First-principles data

| Compound | Symmetry | System | Functional | Remark | Result | observed |
|---|---|---|---|---|---|---|
| YCuOSe | P4/mmm | - | r2SCAN+rVV10 | - | density 6.23 g/cm³; cohesive energy 5.69 eV/atom | - |
| BeSiO3 | #39 | gap: G0W0, wavelength: 160, thickness: 500 | r2SCAN with independent particles and G0W0's gap, where absorption reaches 1 per μm | by direct transitions alone, 1.31 eV above the indirect gap | photon energy at which absorption reaches 1 per μm 10.64 eV | - |
| LiFeF4 | #152 | - | r2SCAN+U | the magnetic order is undecided | magnetic moment 0.83 μB per atom | - |
| MnSc2S4 | #227 | - | r2SCAN+rVV10 | - | mean voltage with Li down to 0.05 V 0.62 V; capacity for Li down to 0.05 V 785 mAh/g; change of volume with Li down to 0.05 V 66 % | - |
| FeF3 | #63 | - | r2SCAN | - | largest atomic moment 3.99 μB; magnetisation 0.00 T; lead of parallel spins over the best other order -76 meV per magnetic atom | FeF3 (R-3c): saturation magnetisation = 0.004 T (300 K, weak net moment of antiferromagnet); FeF3 (pyrochlore, Fd-3m): ordered moment = 3.32 μB (for Fe, neutron diffraction) |
| CeSeSI2 | C2/m | - | r2SCAN+rVV10 | - | density 4.73 g/cm³; energy above competing phases 50 meV/atom; cohesive energy 3.86 eV/atom | - |
| K2Al2O3F2 | #12 | - | r2SCAN | - | magnetic moment 0.00 μB per atom | - |
| CoF4 | P21/c | - | r2SCANh | - | formation energy -1.84 eV per atom | - |
| CsMnSe2 | #119 | - | r2SCAN+rVV10 | - | magnetic moment 1.00 μB per atom | - |
| VO | #131 | - | r2SCAN+U | - | volume 12.1 Å³ per atom | VO (Fm-3m): volume = 8.74 Å³/atom (diffraction) |
| RbVI3 | #194 | - | r2SCAN | - | magnetic moment 0.00 μB per atom | - |
| Pb3I5Br | #2 | - | PBE | - | formation energy -0.70 eV per atom | - |
| GdCmO3 | #164 | - | HSE06 | - | calculated band gap 4.69 eV | - |
| Rb2SbBrCl4 | #107 | - | r2SCAN+rVV10 | - | magnetic moment 0.00 μB per atom | - |
| PNH3Cl3 | #8 | - | r2SCAN+D4 | - | formation energy -0.60 eV per atom | - |
| Li2O2 | #189 | - | r2SCAN | - | volume 8.0 Å³ per atom | Li2O2 (P63/mmc): volume = 8.37 Å³/atom (diffraction) |
| ReO3 | #182 | - | PBE | - | volume 11.6 Å³ per atom | ReO3 (Pm-3m): volume = 13.02 Å³/atom (diffraction) |
| Sr2FeO3 | Immm | start: r²SCAN | spin-polarised G₀W₀@r2SCAN (with PBE+U's spin-orbit coupling added) | - | band gap by G0W0 from r2SCAN with spin-orbit coupling 1.78 eV; splitting of the conduction edge between the spins by G0W0 from r2SCAN with spin-orbit coupling 0.00 eV; margin from the conduction edge up to the lowest empty d level by G0W0 from r2SCAN with spin-orbit coupling 1.07 eV | - |
| SrBiO2Br | #107 | - | optB86b-vdW | - | formation energy -2.04 eV per atom | - |
| SbO2F | #9 | - | r2SCANh | - | volume 12.4 Å³ per atom | - |
| YPaBr8 | #82 | - | DD-RSH-CAM with spin-orbit coupling | - | calculated excess of the least direct gap over the band gap by DD-RSH-CAM 0.00 eV | - |
| KLaFe2O6 | #123 | - | r2SCAN | - | formation energy -2.17 eV per atom | - |
| CuCdBS3 | Cc | - | HSEsol | - | calculated band gap 2.46 eV | - |
| K2CdSiS4 | #21 | - | HSEsol | - | calculated band gap 3.10 eV | - |
| CsSrBr3 | #63 | - | r2SCAN | - | electronic permittivity by r2SCAN 2.85 | - |
| V5S4 | #87 | - | PBE | - | shear modulus 82.2 GPa; Young's modulus 205 GPa | - |
| LiCo2F8 | P-1 | - | r2SCAN+U | - | density 3.59 g/cm³; energy above competing phases 45 meV/atom | - |
| CrAs2O7 | #14 | - | r2SCAN+U | - | magnetic moment 0.20 μB per atom | - |
| MgScV2O6 | P1 | - | r2SCAN+U fit to orders, mean field | - | mean-field Curie temperature by the fit to orders 145 K | - |
| Si2H4O(OH)Cl | #1 | - | r2SCAN+rVV10 | - | density 1.52 g/cm³; energy above competing phases 121 meV/atom; cohesive energy 3.82 eV/atom | - |
| FeSeBr | #31 | - | r2SCAN+rVV10 | - | formation energy -0.45 eV per atom | - |
| MgAlSe2Br | #156 | - | r2SCAN | - | electronic permittivity by r2SCAN 4.49 | - |